DFT results

| crystal | symmetry | system | functional | remark | result | experiment |
|---|---|---|---|---|---|---|
| Ag<sub>2</sub>O<sub>3</sub> (disilver trioxide) | Pn-3m | - | PET-OMat-S (machine-learned potential) | - | average volume per atom 13.1 A^3/atom | Ag2O3 (Fdd2): volume 12.36 Å³/atom (diffraction) |
| BaY<sub>2</sub>CuO<sub>5</sub> (Y211) | Immm | - | r²SCAN | doubtful | density of states within about 0.2 eV of the Fermi energy 0.095 states/eV per atom | - |
| ordered Ba<sub>0.5</sub>Ca<sub>0.5</sub>Sb<sub>2</sub> | Pm | (001) in-plane biaxial strain of -0.8% | GGA-PBEsol | - | density of states within about 0.2 eV of the Fermi energy 0.261 states/eV per atom; strain energy 0.709 meV/atom; mean biaxial stress (tension positive) -0.531 GPa | - |
| MnSe | R-3m | -1% biaxial strain in the (11-20) plane | GGA-PBEsol | - | average volume per atom 18.3 A^3/atom | unstrained MnSe (P63mc): volume 24.70 Å³/atom (diffraction) |
| Al<sub>4</sub>SbAs<sub>2</sub>P | P-42m | lattice fixed to that of Ga<sub>4</sub>SbAs<sub>2</sub>P | revPBE | - | directionally averaged hole effective mass (harmonic mean) 0.226 mₑ | - |
| PtPdAuCd | P2/m | (001) in-plane biaxial strain of -1.5% | PET-OMat-S (machine-learned potential) | - | strain energy 5.665 meV/atom; mean biaxial stress (tension positive) -3.667 GPa | - |
| beta-HGaO<sub>2</sub> | Pmn2<sub>1</sub> | - | GGA-PBE | - | D<sub>calc</sub> 5.176 g cm⁻³; avg. NN distance r<sub>NN</sub> 1.395 Å; length of lattice vector a 2.999 Å; cell length b 4.400 Å; lattice parameter c 4.996 Å; average distance from the Ga site to its 6 nearest neighbors 2.033 Å | HGaO2 (phase not stated): density 5.23 g/cm³ (orthorhombic) |
| α-molybdenum disilicide | I4/mmm | +1.6% uniaxial deformation along [110] | rSCAN | - | density of states within about 0.2 eV of the Fermi energy 0.071 states/eV per atom | - |